First-principles data

| compound | space group | system | method | result | experimental value |
|---|---|---|---|---|---|
| orthorhombic PdPtS2 | Pmmm | - | HSEsol | calculated Eg^dir 1.098 eV | - |
| orthorhombic MgV2O6 | Amm2 | - | HISS | calculated Eg^dir 4.676 eV | - |
| monoclinic Cd3ZnS3Te | Pm | (010) in-plane biaxial strain of +1%, no out-of-plane cell relaxation | DFT-HSE06 | calculated Eg^dir 1.584 eV; strain energy 2.042 meV atom⁻¹; average in-plane normal stress (+ tensile, − compressive) 1.221 GPa | - |
| monoclinic YAsS2 | Cm | - | DFT-HSE06 | calculated Eg^dir 1.762 eV | - |
| orthorhombic GaBiO4 | Cmmm | +6.75% shear deformation between [100] and [001] | DFT-HSE06 | calculated Eg^dir 1.120 eV; strain energy 11.27 meV atom⁻¹; stress in shear 4.617 GPa | - |
| tetragonal MgScNO | P4/mmm | under 7.5 GPa | DFT-HSE06 | calculated Eg^dir 1.919 eV | - |
| cubic ZnTe | F-43m | +4.5% shear deformation between [001] and [110] | HSEsol | calculated Eg^dir 1.929 eV | unstrained ZnTe (F-43m): band gap = 2.26 eV |
| triclinic KLaIn2I5Cl | P1 | - | DFT-HSE06 | calculated Eg^dir 3.483 eV | - |